Crystal & Space group & System & expt. & Method & Calculated smallest valence-to-conduction band gap at the same k-point [eV] \\
\hline
wurtzite AlP & - & +1% biaxial strain parallel to (0001) & unstrained AlP (F-43m): smallest direct gap = 3.62 eV (experimental value from Madelung's handbook) & DSH & 3.155 \\
Li$_{2}$PtH$_{6}$ & Fm$\bar{3}$m & biaxially strained by +3.6% in the (001) plane, cell otherwise fixed & - & TPSSh & 5.405 \\
Sc$_{2}$S$_{3}$ & C2/m & -0.75% strain applied along the [010] axis & unstrained Sc2S3 (Fddd): band gap = 2.53 eV (powder, diffuse reflection spectroscopy) & r²SCAN+D3(BJ)-ATM & 1.642 \\
VMnAl2 & F-43m & -2% uniaxial strain along [110] & - & DFT-PBEsol & 0.558 \\
BiSAt & P2$_{1}$/m & uniaxial [100] strain of +4.5%, laterally clamped & - & PBE0 & 2.816 \\
Ga$_{2}$Se$_{3}$ & I4$_{1}$md & biaxially strained by +2.4% in the (001) plane, cell otherwise fixed & unstrained Ga2Se3 (α, sphalerite, F-43m): smallest direct gap = 2.1 eV & DFT-HSE06 & 2.646 \\
Al3PSb2 & Imm2 & +3% biaxial strain in the (001) plane & - & DD-r²SCANH & 1.671 \\
HfTiSi$_{2}$O$_{8}$ & C222 & uniaxial [010] strain of -2.25%, laterally clamped & - & DFT-HSE06 & 4.070 \\
BaCaBeSb$_{2}$ & Cmc2$_{1}$ & under 1 GPa & - & r²SCANh+SOC & 0.887 \\
NaGeAs & P63mc & on the lattice of NaGeP & - & v2-sregTM & 1.602 \\
Ga$_{3}$PAsSb & C222 & - & - & CAM-B3LYP & 3.272 \\
Cd2Zn3Se5 & R3m & on the lattice of Cd2Zn3S5 & - & DFT-HSE06 & 2.080 \\
KCdIrH$_{6}$ & F$\bar{4}$3m & - & - & DFT-HSE06 & 4.552 \\
B$_{4}$P$_{2}$AsSb & P$\bar{4}$m2 & - & - & DFT-HSE06 & 1.527 \\
LiTlCl$_{2}$ & Cmcm & keeping the LiTlBr$_{2}$ lattice & - & DD-r²SCANH & 6.326 \\
BaMg$_{2}$N$_{2}$ & P$\bar{3}$m1 & - & - & DFT-PBEsol & 1.316 \\